First-principles data

Crystal; Space group; Case; Functional; Mean atomic volume [Å³/atom]; experiment
MoCr₇; I4/mmm, No. 139; -; r2SCAN+rVV10; 12; -
V₄GaGe; P4/mmm, No. 123; -; PBEsol; 13; -
Ti₂TaS₅Se; P3m1, No. 156; P = 1.5 GPa; rVV10; 19; -
K₂CdThTe₄; P2/m, No. 10; -; r2SCAN+D4; 36; -
TiZrC₂; R3̄m, No. 166; -; r²SCAN; 12; -
Cu₂FeBr₄; I4̄2m, No. 121; -; BEEF-vdW; 28; -
Al2Te3; Cm; -; r²SCAN; 33; -
Be₂SeTe; P4̄m2, No. 115; -; SCAN; 20; -
Ga₃Al₂N₂P₃; I4̄m2, No. 119; -; r²SCAN; 16; -
bcc V; -; -1.5% axial strain in the [111] direction; PBEsol; 13; unstrained V (Im-3m): volume = 13.83 Å³/atom (298 K, diffraction)
MoSi; Pm-3m; -; TM; 14; -
HfZr₃Ta₂Nb₂Ge₄; C2, No. 5; -; SevenNet-l3i5 (machine-learned potential); 19; -